MnF2 in Fd-3m by DFT-r2SCAN => volume 16.3 Å³/atom; vs expt.: MnF2 (P42/mnm): volume 13.10 Å³/atom (diffraction)
Fe2F5 in C2/c by r2SCAN+U+rVV10 => density 3.94 g/cm³, energy above competing phases 37 meV/atom
Ba2CaUO6 in Fm-3m by DFT-r2SCAN => density 6.54 g/cm³, energy above competing phases 27 meV/atom, cohesive energy 6.23 eV/atom
KCoO2 in P41212 by r2SCAN+U => largest atomic moment 2.70 μB, magnetisation 0.00 T, lead of parallel spins over the best other order -238 meV per magnetic atom
potassium ruthenium fluoride KRuF4 in Cmcm by DFT-r2SCAN => density 3.77 g/cm³, energy above competing phases 85 meV/atom, cohesive energy 4.06 eV/atom
sodium osmium oxide NaOsO3 in Pnma by r2SCAN+rVV10 => volume 10.7 Å³/atom
cesium terbium zinc selenide CsTbZnSe3 in Cmcm by r2SCAN+rVV10 => density 5.54 g/cm³, energy above competing phases -25 meV/atom; vs expt.: density 5.493 g/cm³ (orthorhombic, 153 K, X-ray density from lattice parameters)
barium nickel oxide BaNi3O4 in C2/c by r2SCAN+U => volume 12.7 Å³/atom
lithium yttrium sulfide LiYS2 in Cmmm by DFT-HSE06 => formation energy -2.03 eV/atom
cesium iron zinc arsenide Cs2Fe2Zn4As5 in I4/mmm by DFT-r2SCAN => largest atomic moment 2.94 μB, magnetisation 0.00 T, size of the spin polarisation at Fermi level 0.0 %, lead of parallel spins over the best other order -373 meV per magnetic atom
sodium manganese oxide NaMnO2 in Cmmm by DFT-r2SCAN => volume 10.5 Å³/atom; vs expt.: NaMnO2 (C2/m): volume 10.70 Å³/atom (diffraction)
cerium osmium silicide CeOsSi3 in I4mm by DFT-PBE => bulk modulus 126 GPa
copper nickel sulfide Cu6NiS7 in P3m1 by DFT-r2SCAN => formation energy -0.30 eV/atom
C6 Cs2 Fe1 N6 Zn1 in Fm-3m by r2SCAN+rVV10 => formation energy -0.24 eV/atom
cesium copper cobalt oxide Cs3CuCoO4 in P2_1/m by the learned potential PET-OMATPES, at its own relaxed structure and not DFT's => volume in a learned potential, at its own relaxed structure 22.79 Å³ per atom, formation energy in a learned potential, at its own relaxed structures -1.244 eV per atom, energy above rivals in a learned potential, at its own relaxed structures 52 meV per atom
potassium ruthenium fluoride K2RuF6 in C2/m by DFT-HSE06 => computed least direct gap 2.54 eV
Li2 S4 Si1 Zn1 in Pc by r2SCAN+rVV10 => volume 19.2 Å³/atom
As1 N1 O1 Th2 in Pmmn by DFT-r2SCAN => net magnetic moment 0.00 μB/atom
(HClO)(IClO) in P21 by r2SCAN+D4 => volume 23.7 Å³/atom
nickel hydride Ni10H in P4/m by DFT-r2SCAN => volume 9.8 Å³/atom
Fe4CoNiIr2 intermetallic in R-3m by DFT-r2SCAN => volume 12.7 Å³/atom
Sc2OsGa in Fm-3m by DFT-r2SCAN => formation energy -0.58 eV/atom
α-PtO2 in P-3m1 by HSE06+D3 => net magnetic moment 0.00 μB/atom
yttrium cobalt aluminum oxide Y2CoAlO6 in P2_1/c by DFT-PBE => formation energy -2.79 eV/atom
titanium manganese arsenide TiMnAs2 in P-3m1 by DFT-r2SCAN => largest atomic moment 3.78 μB, magnetisation 0.70 T, size of the spin polarisation at Fermi level 1 %, lead of parallel spins over the best other order 42 meV per magnetic atom
aluminum chromium oxide Al3CrO6 in R-3c by r2SCAN+U => volume 8.8 Å³/atom
KTaSe3 in P63mc by DFT-r2SCAN => density 5.28 g/cm³, cohesive energy 4.37 eV/atom
tantalum nitride TaN2 in I4/mcm by DFT-r2SCAN => formation energy -0.52 eV/atom
NbIBr3 in C2/m by DFT-HSE06 => computed band gap 1.82 eV
barium strontium titanium oxide BaSrTiO4 in Cmcm by DFT-r2SCAN => density 4.60 g/cm³, energy above competing phases 33 meV/atom, cohesive energy 6.12 eV/atom
calcium platinum oxide CaPtO3 in R-3 by vdW-DF3-opt2 => density 7.37 g/cm³, energy above competing phases 81 meV/atom
thorium tantalum oxide ThTa2O7 in C2/m by DFT-HSE06 => computed least direct gap 4.27 eV